Computed values

| crystal | space group | case | functional | remark | result | measured |
|---|---|---|---|---|---|---|
| SnSSe | C2/m | +1% strain applied along the [010] axis | DFT (PBE) | doubtful: the k-points may have missed a band edge, or a crossing of bands | hole mass (harmonic mean over directions) 0.647 m_e | - |
| VTa3O10 | Pm | -1.5% isotropic strain within the (001) plane | DFT (PBEsol) | - | hole mass (harmonic mean over directions) 2.469 m_e; energy relative to the unstrained cell 7.987 meV/atom; mean in-plane stress, positive in tension -6.086 GPa | - |
| HfSn3O8 | I-42m | - | DFT (PBEsol) | doubtful | hole mass (harmonic mean over directions) 2.165 m_e | - |
| rutile (titanium dioxide) | - | +5.4% shear deformation between [110] and [001] | DFT (PBEsol) | - | hole mass (harmonic mean over directions) 3.446 m_e; energy relative to the unstrained cell 11.14 meV/atom; shear stress 6.411 GPa | unstrained TiO2 (anatase, I41/amd): hole mass = 0.8 m_e (298 K) |
| LaYSc2O6 | P-3m1 | +5.4% shear strain between [11-20] and [0001] | r2SCAN+rVV10 | doubtful | hole mass (harmonic mean over directions) 1.697 m_e | - |
| ScInN2 | C2/m | -2.25% biaxial strain in the (001) plane, other dimensions held | DFT (PBEsol) | - | hole mass (harmonic mean over directions) 0.536 m_e; mean in-plane stress, positive in tension -12.05 GPa | - |
| SnHfSrBaO6 | P4/n | - | LAK | doubtful | hole mass (harmonic mean over directions) 1.463 m_e | - |
| PbZrBa2O6 | I4/m | - | LDA (VWN) | doubtful | hole mass (harmonic mean over directions) 2.681 m_e | - |
| aluminum phosphate (AlPO4) | I-4 | +2.4% strain applied along the [110] axis | GLLB-SC | - | hole mass (harmonic mean over directions) 4.189 m_e | - |
| HfPbCa2O6 | I4/m | - | DFT (PBE) | doubtful | hole mass (harmonic mean over directions) 5.090 m_e | - |
| MoWS4 | Cm | - | r2SCAN+D3(BJ) | - | hole mass (harmonic mean over directions) 0.681 m_e | - |
| InAl3N4 | Pm-3m | at 3 GPa | DFT (r2SCAN) | doubtful | hole mass (harmonic mean over directions) 0.414 m_e | - |
| indium arsenate (InAsO4) | P3_121 | - | MS2 | doubtful | hole mass (harmonic mean over directions) 5.052 m_e | - |
| m-hafnium oxide | - | - | DFT (PBE) | doubtful | hole mass (harmonic mean over directions) 2.667 m_e | - |
| Ta2LuYO8 | P2 | -1.2% isotropic strain within the (010) plane | DFT (r2SCAN) | - | hole mass (harmonic mean over directions) 2.074 m_e; energy relative to the unstrained cell 4.574 meV/atom; mean in-plane stress, positive in tension -4.620 GPa | - |
| Al2ScN3 | P6_3mc | lattice parameters set to GaAl2N3 values | DFT (PBE) | - | hole mass (harmonic mean over directions) 1.735 m_e | - |
| HfZrPb2O6 | Pmm2 | -2% isotropic strain within the (001) plane | DFT (r2SCAN) | doubtful | hole mass (harmonic mean over directions) 0.558 m_e | - |
| silica (SiO2) | Fd-3m | at 1.5 GPa | rev-vdW-DF2 | doubtful | hole mass (harmonic mean over directions) 1.524 m_e | - |
| Al2GaInO6 | R3 | -3.6% isotropic strain within the (10-10) plane | DFT (LDA) | doubtful | hole mass (harmonic mean over directions) 1.496 m_e | - |
| GeTiO4 | P312 | - | DFT (r2SCAN) | doubtful | hole mass (harmonic mean over directions) 2.540 m_e | - |
| AlGa2P3 | Imm2 | - | rSCAN | - | hole mass (harmonic mean over directions) 0.272 m_e | - |
| HgZnCd4Te6 | Pm | +2.25% strain along the [010] axis, no transverse cell relaxation | r2SCAN+D3(BJ) | - | hole mass (harmonic mean over directions) 0.185 m_e | - |
| GeSiS4 | I-4 | +2% isotropic strain within the (001) plane | DFT (PBEsol) | doubtful | hole mass (harmonic mean over directions) 1.140 m_e | - |
| Pb2RbTlI6 | P4/mmm | - | DFT (r2SCAN) | - | hole mass (harmonic mean over directions) 0.167 m_e | - |
| 2H-tungsten diselenide | P6_3/mmc | -0.75% isotropic strain within the (0001) plane | rev-vdW-DF2 | - | hole mass (harmonic mean over directions) 0.940 m_e; energy relative to the unstrained cell 1.722 meV/atom; mean in-plane stress, positive in tension -1.733 GPa | WSe2 (monolayer, P63/mmc): hole mass = 0.45 m_e (monolayer, temperature dependence of Shubnikov-de Haas oscillation amplitude) |
| aluminum nitride (AlN) | - | +1.2% shear deformation between [0001] and [11-20] | DFT (PBEsol) | - | hole mass (harmonic mean over directions) 0.629 m_e; energy relative to the unstrained cell 0.508 meV/atom; shear stress 1.290 GPa | - |
| GeSi5N8 | Pm | +3% isotropic strain within the (001) plane | revPBE | - | hole mass (harmonic mean over directions) 1.039 m_e | - |
| Ga5PAs4 | R3m | +0.5% isotropic strain within the (0001) plane | DFT (PBEsol) | - | hole mass (harmonic mean over directions) 0.092 m_e; energy relative to the unstrained cell 0.492 meV/atom; mean in-plane stress, positive in tension 0.836 GPa | - |
| Al2GaInN4 | P3m1 | +1% strain applied along the [1-100] axis | PBEsol+D3 | - | hole mass (harmonic mean over directions) 0.665 m_e | - |
| InKP2S7 | C2 | +3% isotropic strain within the (010) plane | RPBE+D3 | - | hole mass (harmonic mean over directions) 1.290 m_e | - |
| WMoCdBaO8 | I-4 | - | DFT (r2SCAN) | doubtful | hole mass (harmonic mean over directions) 2.165 m_e | - |
| ZnCdTe2 | P3m1 | +1.6% strain along the [1-100] axis, no transverse cell relaxation | DFT (PBE) | - | hole mass (harmonic mean over directions) 0.199 m_e | - |